DFT results

TaSbO5 (Pm, monoclinic) | GGA-PBE | speed of sound (shear waves, polycrystal): 3.172 km/s | ΘD (elastic): 438.4 K
NbSn2 (Fddd), +1.2% uniaxial strain along [001] | GGA-PBEsol | volume per atom: 22.1 Å3/atom; vs lab value: unstrained NbSn2 (Fddd): volume 22.19 Å³/atom (diffraction)
Al4PAs2Sb (I-42m, tetragonal) | GGA-PBEsol | hole conductivity effective mass (directional harmonic mean): 0.248 m_e | VRH shear modulus G: 37.60 GPa | Young's modulus (Voigt–Reuss–Hill average): 95.69 GPa | second-order elastic constant C11: 104.5 GPa | second-order elastic constant C12: 52.74 GPa
ordered Sn2.25Si0.75O4 (C222, orthorhombic) | PW91 (remark: doubtful) | electron effective mass m*: 0.49 m_e
GaAlBN3 (P3m1, trigonal) | SevenNet-l3i5 (machine-learned potential) | volume per atom: 9.4 Å3/atom
rock-salt BN | GW (G0W0@LDA) | calculated E_gap: 1.90 eV; vs lab value: BN (phase not stated): band gap 6.4 eV (300 K, indirect)
ordered Sn0.75Si0.25 (P-4m2, tetragonal), -0.8% strain applied along the [110] axis | MS2 (remark: doubtful: so small a gap may close between the k-points) | calculated E_gap: 0.02 eV
InAlP2 (P-4m2) | DFT-LDA (remark: without LO-TO splitting) | highest phonon wavenumber at q = 0 (without LO–TO splitting): 420 cm-1
Hf4CN3 (Pm-3m) | TPSS | ΔEf: -1.71 eV atom⁻¹
LiCuIBr (R3m, rhombohedral) | GGA-PBEsol | calculated E_gap: 1.09 eV
Pt3Cd (Pm-3m) | GGA-PBE | ΔEf: -0.18 eV atom⁻¹
wurtzite InSb (P63mc) | MACE-MPA-0+D3(BJ) (machine-learned potential) | volume per atom: 34.7 Å3/atom; vs lab value: InSb (F-43m): volume 33.85 Å³/atom (diffraction)
ordered PdGe0.25Si0.75 (Pmc21, orthorhombic) | SevenNet-0 (machine-learned potential) (remark: doubtful: it relaxed to a cell whose proportions differ from the given one's by over 8%) | VRH shear modulus G: 27.10 GPa | Young's modulus (Voigt–Reuss–Hill average): 76.01 GPa
NiTiO3 (R3c, rhombohedral) | r²SCAN | max. atomic spin moment ms: 1.599 Bohr magnetons; vs lab value: NiTiO3 (R-3): ordered moment 2.3 μB (for Ni, neutron diffraction)
LuScO3 (P3m1, trigonal), lattice fixed to that of GdScO3 | GGA-PBEsol | mean NN distance: 2.175 Å | average nearest-neighbor distance at the 7-coordinate Lu site: 2.324 Å
HfSn2GeO8 (Pm, monoclinic) | GGA-PBE (remark: doubtful: it includes the strain energy of another functional's geometry) | ΔEf: -2.00 eV atom⁻¹